rev-vdW-DF2 run on CdSiP2 [I-42d] finished: isotropic shear modulus = 38.9 GPa, isotropic Young's modulus = 100 GPa, isotropic Poisson's ratio = 0.286, elastic constant C11 = 118 GPa, elastic constant C12 = 56.7 GPa, elastic constant C13 = 62.7 GPa
revPBE run on skutterudite cobalt triantimonide finished: isotropic shear modulus = 55.9 GPa, isotropic Young's modulus = 136 GPa, isotropic Poisson's ratio = 0.217, elastic constant C11 = 173 GPa, elastic constant C12 = 33.6 GPa, elastic constant C13 = 33.6 GPa; vs experimental value: shear modulus = 60 GPa (skutterudite, 298 K, 99% dense), Young's modulus = 148 GPa (ultrasound and nanoindentation), Poisson's ratio = 0.2 (skutterudite, 298 K, 99% dense)
r2SCAN run on indium mononitride (InN) finished: isotropic shear modulus = 56.7 GPa, isotropic Young's modulus = 150 GPa, isotropic Poisson's ratio = 0.321, elastic constant C11 = 224 GPa, elastic constant C12 = 110 GPa, elastic constant C13 = 91.5 GPa; vs experimental value: C12 = 104 GPa (298 K); InN (P63mc): C11 = 225 GPa (film, grazing-incidence inelastic x-ray scattering), C13 = 108 GPa (film, grazing-incidence inelastic x-ray scattering)
r2SCAN+D4 run on YAl2 [Fd-3m] finished: isotropic shear modulus = 70.2 GPa, isotropic Young's modulus = 166 GPa, isotropic Poisson's ratio = 0.183, elastic constant C11 = 194 GPa, elastic constant C12 = 34.1 GPa, elastic constant C13 = 34.1 GPa; vs experimental value: C11 = 171 GPa
r2SCAN0 run on sperrylite (platinum diarsenide) finished: isotropic shear modulus = 116 GPa, isotropic Young's modulus = 285 GPa, isotropic Poisson's ratio = 0.224, elastic constant C11 = 380 GPa, elastic constant C12 = 67.5 GPa, elastic constant C13 = 67.5 GPa
r2SCANh run on hexagonal Cs2O12TeW3 [#173] finished: isotropic shear modulus = 29.4 GPa, isotropic Young's modulus = 75.4 GPa, isotropic Poisson's ratio = 0.281, elastic constant C11 = 158 GPa, elastic constant C12 = 67.4 GPa, elastic constant C13 = 29.9 GPa
BLYP run on Tl [P63/mmc] finished: isotropic shear modulus = 3.27 GPa, isotropic Young's modulus = 9.24 GPa, isotropic Poisson's ratio = 0.414, elastic constant C11 = 18.9 GPa, elastic constant C12 = 15.9 GPa, elastic constant C13 = 16.1 GPa; vs experimental value: shear modulus = 2.8 GPa (hexagonal), Young's modulus = 8.2 GPa, Poisson's ratio = 0.45 (polycrystal, 295 K), C11 = 40.8 GPa (hexagonal, single crystal, 298 K, adiabatic), C12 = 36.6 GPa (hexagonal, single crystal, 298 K), C13 = 29 GPa (single crystal, 300 K, ultrasonic pulse-echo)
vdW-DF2 run on rutile magnesium difluoride finished: isotropic shear modulus = 50.6 GPa, isotropic Young's modulus = 129 GPa, isotropic Poisson's ratio = 0.274, elastic constant C11 = 130 GPa, elastic constant C12 = 84.7 GPa, elastic constant C13 = 58.1 GPa; vs experimental value: shear modulus = 54.5 GPa (polycrystal), Young's modulus = 114 GPa (polycrystal, hot-pressed), Poisson's ratio = 0.271 (tetragonal), C11 = 138 GPa (single crystal), C12 = 90 GPa (298 K, ultrasonic pulse superposition), C13 = 62.9 GPa (sellaite, single crystal)